trigonal Al<sub>5</sub>InAg<sub>3</sub>Fe (space group P3m1) | DFT (PBE) | total magnetic moment per atom 0.00 μB/atom
SrPbRu2O6 (space group Imm2) | DFT (PBEsol) | total magnetic moment per atom 0.34 μB/atom
tetragonal Sn<sub>2</sub>Fe<sub>3</sub>Mn<sub>3</sub> (space group P4mm) | RPBE | total magnetic moment per atom 1.64 μB/atom
cubic Ga<sub>4</sub>Pt<sub>13</sub>Eu<sub>6</sub> (space group Im-3m) | PBE+U | total magnetic moment per atom 1.83 μB/atom
cubic Co<sub>4</sub>WTa (space group F-43m) | DFT (PBE) | total magnetic moment per atom 0.10 μB/atom
orthorhombic Mn<sub>5</sub>NaO<sub>8</sub> (space group Pmna) | DFT (r2SCAN) | total magnetic moment per atom 1.43 μB/atom
CeC3O6H3 (space group R3m), +1% biaxial strain in the (0001) plane | DFT (r2SCAN) | total magnetic moment per atom 0.08 μB/atom
RuCuHg2 (space group P4/mmm) | DFT (PBE) | total magnetic moment per atom 0.27 μB/atom
tetragonal PdCo<sub>2</sub>Mn (space group P4mm), +2% [110] uniaxial strain | DFT (PBE) | total magnetic moment per atom 1.85 μB/atom
cubic TmSb (space group Fm-3m) | DFT (LDA) | total magnetic moment per atom 0.82 μB/atom
cubic FePt<sub>3</sub> (space group Pm-3m), at the lattice parameters of Ni<sub>3</sub>Fe | LAK | total magnetic moment per atom 1.10 μB/atom; vs observed: unstrained Fe0.25Pt0.75 (alloy, Fm-3m): saturation moment per atom = 0.94 μB (4.2 K, magnetization)
monoclinic CrNaSe<sub>2</sub> (space group C2/m), at p = 3 GPa | hybrid DFT (HSE06) (remark: not the ground state) | total magnetic moment per atom 0.00 μB/atom; vs observed: CrNaSe2 (R-3m) at ambient pressure: saturation moment per atom = 0.75 μB (single crystal, in a saturating field, 2 K, SQUID magnetometry)